Calculated properties

| crystal | space group | system | functional | remark | result | observed |
|---|---|---|---|---|---|---|
| BaPbSn2O6 | Pmm2 | - | HSE06@PBE | - | calculated direct band gap 3.410 eV | - |
| β-Y2Si2O7 | C2/m | [010]–[100] shear strain: +1.12% | r²SCAN | - | calculated direct band gap 5.390 eV | - |
| InGaAlP3 | P3m1 | - | PBEsol | - | cell volume per atom 21.9 A^3/atom | - |
| Sn3PbO4 | - | sheet | rSCAN | doubtful | electron affinity 2.74 eV | - |
| CoTa2O6 | C2/m | -0.8% biaxial strain in the (001) plane | PBEsol | - | net magnetic moment μ 0.33 μB per atom | - |
| YCl3 | R-3 | pressurized to 1 GPa | r2SCAN+D3(BJ) | - | cell volume per atom 28.0 A^3/atom | YCl3 (C2/m) at ambient pressure: volume = 31.05 Å³/atom (diffraction) |
| Al3Ta | Imm2 | - | BLYP | - | density of states within about 0.2 eV of the Fermi energy 0.400 states/eV per atom; average electron speed at the Fermi level 6.390 10⁵ m/s | - |
| Al2BiLaO6 | P-3m1 | in the LaYAl2O6 lattice | r²SCAN | - | conduction-band effective mass 0.49 mₑ | - |